Simulation summary

Experiment gives Cu3Au (Pm-3m) a C11 of 190.7 GPa (fcc, single crystal, ordered) and a C12 of 138.3 GPa (fcc, single crystal, ordered). Experiment gives Cu3Au (fcc, Fm-3m) a Young's modulus of 114.74 GPa (polycrystal).
Q: What does rev-vdW-DF2 give for L12 Cu₃Au (#221)?
A: The isotropic shear modulus is 47.0 GPa, the isotropic Young's modulus is 127 GPa, the polycrystalline Poisson's ratio ν is 0.357, the stiffness matrix element C11 is 185 GPa, the stiffness matrix element C12 is 130 GPa and the stiffness matrix element C13 is 130 GPa.

Task: estimate the B3LYP result for scheelite-type lead tungstate (#88).
Answer: isotropic shear modulus 23.3 GPa, isotropic Young's modulus 62.5 GPa, polycrystalline Poisson's ratio ν 0.343, stiffness matrix element C11 99.9 GPa, stiffness matrix element C12 59.1 GPa and stiffness matrix element C13 48.7 GPa

Measurements on CaAl2 (Fd-3m) find a Young's modulus of 85.5 GPa (nanoindentation) and a C11 of 97 GPa.
Task: estimate the HSEsol result for C15 CaAl2 (Fd-3m).
Answer: isotropic shear modulus 45.1 GPa, isotropic Young's modulus 108 GPa, polycrystalline Poisson's ratio ν 0.201, stiffness matrix element C11 123 GPa, stiffness matrix element C12 29.4 GPa and stiffness matrix element C13 29.4 GPa

Task: estimate the PBE+D3 result for Pb₃Bi₂S₆ (#63).
Answer: isotropic shear modulus 16.2 GPa, isotropic Young's modulus 44.2 GPa, polycrystalline Poisson's ratio ν 0.363, stiffness matrix element C11 96.0 GPa, stiffness matrix element C12 41.9 GPa and stiffness matrix element C13 32.6 GPa

When MgO (Fm-3m) is measured, the shear modulus is 132 GPa (298 K), the Young's modulus is 300 GPa (298 K), the Poisson's ratio is 0.18 (cubic), the C11 is 289 GPa (rock-salt) and the C12 is 93 GPa (cubic).
Task: estimate the PBE0 result for MgO (Fm-3m).
Answer: isotropic shear modulus 133 GPa, isotropic Young's modulus 314 GPa, polycrystalline Poisson's ratio ν 0.186, stiffness matrix element C11 306 GPa, stiffness matrix element C12 97.5 GPa and stiffness matrix element C13 97.5 GPa

In experiments on ZnS (F-43m), the shear modulus is 32.3 GPa (sphalerite, isotropic polycrystal average), the Young's modulus is 74.5 GPa (Cleartran), the Poisson's ratio is 0.29 (sphalerite, CVD material), the C11 is 102.9 GPa (sphalerite, single crystal) and the C12 is 62.7 GPa (zinc blende).
Q: What does PBE0 give for zinc-blende ZnS (#216)?
A: The isotropic shear modulus is 35.1 GPa, the isotropic Young's modulus is 91.2 GPa, the polycrystalline Poisson's ratio ν is 0.300, the stiffness matrix element C11 is 104 GPa, the stiffness matrix element C12 is 61.6 GPa and the stiffness matrix element C13 is 61.6 GPa.

Measurements on BAs (F-43m) find a shear modulus of 128 GPa (cubic), a Young's modulus of 388 GPa (cubic, single crystal), a Poisson's ratio of 0.22 (cubic), a C11 of 285 GPa (zinc blende, single crystal, surface acoustic waves and picosecond ultrasonics) and a C12 of 79.5 GPa (zinc blende, single crystal, from C11 and literature bulk modulus).
Task: estimate the B3LYP result for cubic boron arsenide (#216).
Answer: isotropic shear modulus 134 GPa, isotropic Young's modulus 301 GPa, polycrystalline Poisson's ratio ν 0.121, stiffness matrix element C11 280 GPa, stiffness matrix element C12 58.1 GPa and stiffness matrix element C13 58.1 GPa

Q: What does revPBE+D3 give for Rb2CuCl4 (Cmce)?
A: The isotropic shear modulus is 7.11 GPa, the isotropic Young's modulus is 18.5 GPa, the polycrystalline Poisson's ratio ν is 0.304, the stiffness matrix element C11 is 39.8 GPa, the stiffness matrix element C12 is 9.9 GPa and the stiffness matrix element C13 is 9.9 GPa.

In experiments on Ir (Fm-3m), the shear modulus is 220.6 GPa, the Young's modulus is 524 GPa (fcc), the Poisson's ratio is 0.26 (fcc, 298 K, annealed), the C11 is 580 GPa (single crystal, 300 K) and the C12 is 252 GPa (0 K).
Task: estimate the r²SCAN+D4 result for fcc iridium (#225).
Answer: isotropic shear modulus 245 GPa, isotropic Young's modulus 607 GPa, polycrystalline Poisson's ratio ν 0.240, stiffness matrix element C11 650 GPa, stiffness matrix element C12 259 GPa and stiffness matrix element C13 259 GPa

Task: estimate the r²SCAN0 result for lithium gadolinium fluoride (#88).
Answer: isotropic shear modulus 33.6 GPa, isotropic Young's modulus 89.4 GPa, polycrystalline Poisson's ratio ν 0.329, stiffness matrix element C11 121 GPa, stiffness matrix element C12 59.0 GPa and stiffness matrix element C13 67.1 GPa

When NaF (Fm-3m) is measured, the shear modulus is 31.4 GPa, the Young's modulus is 76 GPa, the Poisson's ratio is 0.236 (NaCl structure, polycrystal, 298 K, Voigt-Reuss-Hill average of single-crystal constants, from single-crystal elastic constants), the C11 is 97.1 GPa (villiaumite, single crystal, 298 K) and the C12 is 23.8 GPa (NaCl type, single crystal, 300 K).
Q: What does optB88-vdW give for B1 sodium fluoride?
A: The isotropic shear modulus is 33.8 GPa, the isotropic Young's modulus is 82.9 GPa, the polycrystalline Poisson's ratio ν is 0.227, the stiffness matrix element C11 is 111 GPa, the stiffness matrix element C12 is 20.3 GPa and the stiffness matrix element C13 is 20.3 GPa.

Experiment gives LiSrAlF6 (P-31c) a Young's modulus of 109 GPa (trigonal, 300 K).
Q: What does PBE0 give for LiSAF (#163)?
A: The isotropic shear modulus is 31.7 GPa, the isotropic Young's modulus is 81.5 GPa, the polycrystalline Poisson's ratio ν is 0.285, the stiffness matrix element C11 is 102 GPa, the stiffness matrix element C12 is 38.1 GPa and the stiffness matrix element C13 is 45.6 GPa.

As measured, GaAsO4 (P3121) has a C11 of 59.3 GPa (by Brillouin spectroscopy, on a single crystal) and a C12 of 21.1 GPa (single crystal, Brillouin spectroscopy).
Task: estimate the PBE result for alpha-quartz-type gallium arsenate (#152).
Answer: isotropic shear modulus 22.1 GPa, isotropic Young's modulus 54.6 GPa, polycrystalline Poisson's ratio ν 0.235, stiffness matrix element C11 52.5 GPa, stiffness matrix element C12 19.3 GPa and stiffness matrix element C13 22.6 GPa

In the lab, Nb (Im-3m) shows a shear modulus of 38 GPa (annealed), a Young's modulus of 105 GPa (293 K, isotropic aggregate), a Poisson's ratio of 0.38, a C11 of 236 GPa (bcc, single crystal) and a C12 of 134.5 GPa (bcc).
Task: estimate the optB86b-vdW result for bcc niobium.
Answer: isotropic shear modulus 25.2 GPa, isotropic Young's modulus 72.2 GPa, polycrystalline Poisson's ratio ν 0.433, stiffness matrix element C11 254 GPa, stiffness matrix element C12 142 GPa and stiffness matrix element C13 142 GPa

In experiments on YS (Fm-3m), the shear modulus is 48.88 GPa (single crystal, isotropic average of ultrasonic single-crystal elastic constants), the Young's modulus is 125.5 GPa (single crystal, isotropic average of ultrasonic single-crystal elastic constants), the Poisson's ratio is 0.284 (single crystal, isotropic average of ultrasonic single-crystal elastic constants), the C11 is 250 GPa and the C12 is 20 GPa.
Task: estimate the revPBE result for rock-salt yttrium monosulfide.
Answer: isotropic shear modulus 41.3 GPa, isotropic Young's modulus 107 GPa, polycrystalline Poisson's ratio ν 0.300, stiffness matrix element C11 214 GPa, stiffness matrix element C12 27.1 GPa and stiffness matrix element C13 27.1 GPa

Task: estimate the SCAN result for lithium metagermanate (#36).
Answer: isotropic shear modulus 44.9 GPa, isotropic Young's modulus 113 GPa, polycrystalline Poisson's ratio ν 0.259, stiffness matrix element C11 137 GPa, stiffness matrix element C12 48.5 GPa and stiffness matrix element C13 51.8 GPa

Q: What does vdW-DF-cx give for tetragonal CsPb₂Br₅?
A: The isotropic shear modulus is 10.8 GPa, the isotropic Young's modulus is 26.8 GPa, the polycrystalline Poisson's ratio ν is 0.238, the stiffness matrix element C11 is 38.3 GPa, the stiffness matrix element C12 is 21.0 GPa and the stiffness matrix element C13 is 9.0 GPa.

Q: What does r²SCAN+rVV10 give for eulytine (bismuth orthosilicate)?
A: The isotropic shear modulus is 57.9 GPa, the isotropic Young's modulus is 137 GPa, the polycrystalline Poisson's ratio ν is 0.187, the stiffness matrix element C11 is 157 GPa, the stiffness matrix element C12 is 31.5 GPa and the stiffness matrix element C13 is 31.5 GPa.

As measured, ZrSi2 (Cmcm) has a Young's modulus of 234.8 GPa (orthorhombic) and a Poisson's ratio of 0.22.
Task: estimate the optB86b-vdW result for ZrSi2 (Cmcm).
Answer: isotropic shear modulus 97.3 GPa, isotropic Young's modulus 233 GPa, polycrystalline Poisson's ratio ν 0.198, stiffness matrix element C11 239 GPa, stiffness matrix element C12 78.3 GPa and stiffness matrix element C13 88.9 GPa

Task: estimate the B3LYP result for body-centered orthorhombic beryllium hydride.
Answer: isotropic shear modulus 22.7 GPa, isotropic Young's modulus 50.4 GPa, polycrystalline Poisson's ratio ν 0.110, stiffness matrix element C11 37.5 GPa, stiffness matrix element C12 -1.3 GPa and stiffness matrix element C13 1.1 GPa

As measured, ZnTe (F-43m) has a shear modulus of 23.5 GPa, a Young's modulus of 61 GPa (literature aggregate value), a Poisson's ratio of 0.3 (isotropic average of measured elastic constants), a C11 of 73.7 GPa and a C12 of 40.9 GPa (cubic).
Task: estimate the revPBE result for zinc-blende ZnTe.
Answer: isotropic shear modulus 21.6 GPa, isotropic Young's modulus 54.8 GPa, polycrystalline Poisson's ratio ν 0.267, stiffness matrix element C11 58.5 GPa, stiffness matrix element C12 29.6 GPa and stiffness matrix element C13 29.6 GPa

Experiment gives LaRu4Sb12 (Im-3) a C11 of 167.6 GPa (single crystal, 77 K, ultrasound).
Q: What does RPBE give for filled skutterudite LaRu₄Sb₁₂?
A: The isotropic shear modulus is 47.4 GPa, the isotropic Young's modulus is 121 GPa, the polycrystalline Poisson's ratio ν is 0.272, the stiffness matrix element C11 is 177 GPa, the stiffness matrix element C12 is 44.1 GPa and the stiffness matrix element C13 is 44.1 GPa.

Measurements on BeTe (F-43m) find a C11 of 89 GPa (film, Raman frequencies of folded acoustic phonons).
Q: What does AM05 give for beryllium telluride (#216)?
A: The isotropic shear modulus is 40.9 GPa, the isotropic Young's modulus is 99.3 GPa, the polycrystalline Poisson's ratio ν is 0.215, the stiffness matrix element C11 is 98.4 GPa, the stiffness matrix element C12 is 38.0 GPa and the stiffness matrix element C13 is 38.0 GPa.

Experiment gives LiCl (Fm-3m) a shear modulus of 19.26 GPa (rock salt, 295 K, Hill average of single-crystal constants, ultrasonic pulse), a Young's modulus of 47.97 GPa (NaCl structure, polycrystal, 298 K, Voigt-Reuss-Hill average of single-crystal constants, from single-crystal elastic constants), a Poisson's ratio of 0.245 (298 K), a C11 of 49.3 GPa (cubic, 298 K) and a C12 of 22.81 GPa (B1, single crystal, 298 K, adiabatic).
Q: What does HSE06 give for rock-salt lithium chloride?
A: The isotropic shear modulus is 22.1 GPa, the isotropic Young's modulus is 54.4 GPa, the polycrystalline Poisson's ratio ν is 0.231, the stiffness matrix element C11 is 55.9 GPa, the stiffness matrix element C12 is 22.6 GPa and the stiffness matrix element C13 is 22.6 GPa.